Calculated properties

formula & symmetry & system & observed & method & remark & volume [Å3/atom] \\
\hline
Nb$_{3}$TaP$_{8}$ & #1 & +1.2% (001) biaxial strain & - & GAM & doubtful: it relaxed to a cell whose proportions differ from the given one's by over 8% & 15.0 \\
OsF6 & P-31m & - & OsF6 (Pnma): volume = 14.16 Å³/atom (diffraction) & r²SCAN+D3(BJ) & - & 13.3 \\
TiAg$_{2}$N$_{2}$ & #164 & - & - & SevenNet-0 (machine-learned potential) & - & 12.9 \\
Pb$_{5}$Sn$_{3}$O$_{8}$ & #107 & - & - & r2SCAN & - & 19.7 \\
SnReS4 & C2/m & at 2 GPa & - & r²SCAN+rVV10 & doubtful: the run may have ended in a false, metastable or unconverged electronic or spin state & 19.6 \\
CrMoW$_{2}$N$_{4}$ & #174 & - & - & PBEsol & - & 9.4 \\
IrLaMgGe$_{2}$ & #119 & [001] axis strained uniaxially by +1.2% & - & HSE06 & - & 19.6 \\
Ba2SrAlO & P4/mmm & - & - & MS-PBEl & - & 31.8 \\